Q: What does HSE06 give for Sc2Al3Ge in R-3m?
A: The elastic constant C33 is 182.7 GPa, the elastic constant C44 is 79.17 GPa, the Poisson's ratio (Hill average) is 0.195, the longitudinal speed of sound in a polycrystal is 7.100 km/s, the transverse speed of sound in a polycrystal is 4.372 km/s and the elastic Debye temperature is 551.3 K.

Q: What does optPBE-vdW give for CuPtBaGe2 in I-4m2?
A: The calculated band gap is 0.00 eV.

Q: What does HSE06 give for MgPb2S2Se in I4/mmm?
A: The calculated band gap is 1.61 eV.

Q: What does PBEsol give for MgCaLi2Br4Cl2 in P1 (-1% axial strain in the [010] direction)?
A: The volume is 23.9 Å³/atom.

Task: estimate the r²SCAN result for Zn5Hg2MgTe8 in P3m1.
Answer: mean electron effective mass 0.08 m_e

Q: What does vdW-DF-cx give for AgBa2LiAs2 in P-6m2?
A: The formation energy is -1.00 eV/atom.

Task: estimate the PBEsol result for Sc4As3Se in Cmmm.
Answer: density of states within about 0.2 eV of the Fermi level 0.240 states/eV per atom, shear modulus (Hill average) 60.53 GPa, Young's modulus (Hill average) 149.1 GPa, Poisson's ratio (Hill average) 0.232, longitudinal speed of sound in a polycrystal 5.840 km/s and transverse speed of sound in a polycrystal 3.452 km/s

Task: estimate the CHGNet 0.3.0 (machine-learned potential) result for InP (+2% (110) biaxial strain, out-of-plane dimension fixed).
Answer: energy relative to the unstrained cell 6.531 meV/atom and mean in-plane stress, positive in tension 1.861 GPa

Task: estimate the PET-OMAD-S (machine-learned potential) result for AgAuCaSr in Amm2.
Answer: shear modulus (Hill average) 19.76 GPa, Young's modulus (Hill average) 50.62 GPa, Poisson's ratio (Hill average) 0.281, longitudinal speed of sound in a polycrystal 3.128 km/s, transverse speed of sound in a polycrystal 1.726 km/s and elastic Debye temperature 190.7 K

Q: What does HSE06 give for Be2Li3NaTeS3 in Cm?
A: The volume is 18.4 Å³/atom.

Q: What does OFR2 give for IrW in P4/mmm?
A: The density of states within about 0.2 eV of the Fermi level is 0.443 states/eV per atom and the mean Fermi velocity is 7.652 10⁵ m/s.

Q: What does PBEsol+DMFT give for PdNi2InSb in P3m1?
A: The largest lasting moment of a d shell in the paramagnet is 0.086 μB, the largest instantaneous moment of a d shell is 0.979 μB and the mass enhancement of the quasiparticles is 1.266.

Task: estimate the r²SCAN result for InTi2B6 in R-3m.
Answer: density 5.422 g/cm³, mean distance to the nearest neighbour 1.981 Å, lattice constant a 5.294 Å, lattice constant c 10.42 Å and mean distance from the In site to its 12 nearest neighbours 2.483 Å

Q: What does r²SCAN give for Sc2ZnTiO6 in R-3 (remark: without LO-TO splitting)?
A: The highest zone-center phonon frequency is 712 cm-1.

Q: What does r²SCAN give for Au2Pd2SnSb in I4mm (remark: without LO-TO splitting)?
A: The highest zone-center phonon frequency is 165 cm-1.

Task: estimate the MACE-MPA-0 (machine-learned potential) result for In2Ir2B in Immm (pressure: 4.5 GPa).
Answer: volume 15.8 Å³/atom

Task: estimate the HSE06 result for PtLaSi3 in I4mm.
Answer: formation energy -0.94 eV/atom

Task: estimate the PET-OMat-S (machine-learned potential) result for Al2In2AsSb3 in Pmm2.
Answer: formation energy -0.16 eV/atom

Q: What does PET-MAD-S 1.6 (machine-learned potential) give for W3Al2Si4 in C2 (remark: without LO-TO splitting)?
A: The highest zone-center phonon frequency is 437 cm-1.

Task: estimate the PET-MAD-S 1.6 (machine-learned potential) result for Tl2Li2NaBr5 in Cm.
Answer: volume 29.0 Å³/atom

Q: What does PET-OMAD-S (machine-learned potential) give for RbCs3S2 in P-4m2 (remark: without LO-TO splitting)?
A: The highest zone-center phonon frequency is 165 cm-1.

Task: estimate the PBEsol result for Rb3Cr3SeS5 in Cm.
Answer: net magnetic moment 0.75 μB/atom

Q: What does MACE-MPA-0 (machine-learned potential) give for Cs2MgH4 in I4/mmm (+2.4% biaxial strain in the (100) plane)?
A: The volume is 20.1 Å³/atom.
In experiments on unstrained Cs2MgH4 (Pnma), the volume is 23.59 Å³/atom (diffraction).

Q: What does LDA give for AlWTi in Fmm2?
A: The density of states within about 0.2 eV of the Fermi level is 0.848 states/eV per atom.

Task: estimate the HSE06 result for Mg2TaTi in P4/mmm.
Answer: density of states within about 0.2 eV of the Fermi level 0.643 states/eV per atom, spin polarisation near the Fermi level -9.02 % and largest spin moment on one atom 1.339 μB

Q: What does PBEsol give for HgCd2S2Se in Imm2?
A: The elastic Debye temperature is 186.0 K.

Task: estimate the r²SCAN+D3(BJ) result for Hg3Cd4MgTe8 in P3m1.
Answer: calculated band gap 0.45 eV

Q: What does DD-PBE0 give for Mg2SSe in P-4m2 (+2.4% uniaxial strain along [001], other dimensions held)?
A: The calculated smallest direct gap is 4.233 eV.

Task: estimate the optB88-vdW result for Mg2Cd3Te5 in I-4m2 (+2.4% uniaxial strain along [100], other dimensions held).
Answer: calculated smallest direct gap 1.045 eV
Measurements on Cd0.6Mg0.4Te (alloy, F-43m) find a band gap of 2.35 eV (film, 5 K).

Task: estimate the PBEsol result for AlRhTi in P63/mmc.
Answer: bulk modulus 173 GPa

Q: What does HSE06 give for Zr2As in I4/mmm (-1% axial strain in the [001] direction) (remark: without LO-TO splitting)?
A: The highest zone-center phonon frequency is 290 cm-1.

Task: estimate the DD-r²SCANH+SOC result for Li2SiSe3 in Cc.
Answer: calculated band gap 4.22 eV